layered perovskite TiSr2O4 by revPBE (remark: of the electrons alone, at long wavelengths) -> real part of the refractive index 2.22, birefringence Δn 0.0719
RbTiO5As in No. 33 by r2SCAN0 (remark: of the electrons alone, at long wavelengths) -> real part of the refractive index 1.78, birefringence Δn 0.0787; vs experimental value: refractive index = 1.8041 (single crystal, at 1064 nm, least principal value, 293 K), size of the birefringence = 0.0782 (at 1064 nm)
cubic perovskite ZrBaO3 by BLYP (remark: of the electrons alone, at long wavelengths) -> real part of the refractive index 2.18, birefringence Δn 0.000
WZnO4 in No. 13 by r2SCAN0 (remark: of the electrons alone, at long wavelengths) -> real part of the refractive index 2.07, birefringence Δn 0.132; vs experimental value: refractive index = 2.2
zinc-blende BP by LDA (remark: of the electrons alone, at long wavelengths) -> real part of the refractive index 3.03, birefringence Δn 0.000; vs experimental value: refractive index = 3.3 (at 496 nm, 298 K, Brewster angle)
MnWO4 in P2/c by RPBE (remark: of the electrons alone, at long wavelengths) -> real part of the refractive index 2.54, birefringence Δn 0.313; vs experimental value: refractive index = 2.22 (huebnerite, at 589 nm), size of the birefringence = 0.13 (hübnerite, single crystal, at 589 nm)
rock-salt NaF in No. 225 by RPBE (remark: of the electrons alone, at long wavelengths) -> real part of the refractive index 1.35, birefringence Δn 0.000; vs experimental value: refractive index = 1.326 (single crystal, visible)
alpha-GeSe in Pnma, on the r2SCAN+rVV10 structure by r2SCAN+rVV10 with independent particles and G0W0's gap (remark: at long wavelengths) -> real part of the refractive index 3.45, birefringence Δn 0.0918; vs experimental value: refractive index = 4.25 (at 589 nm)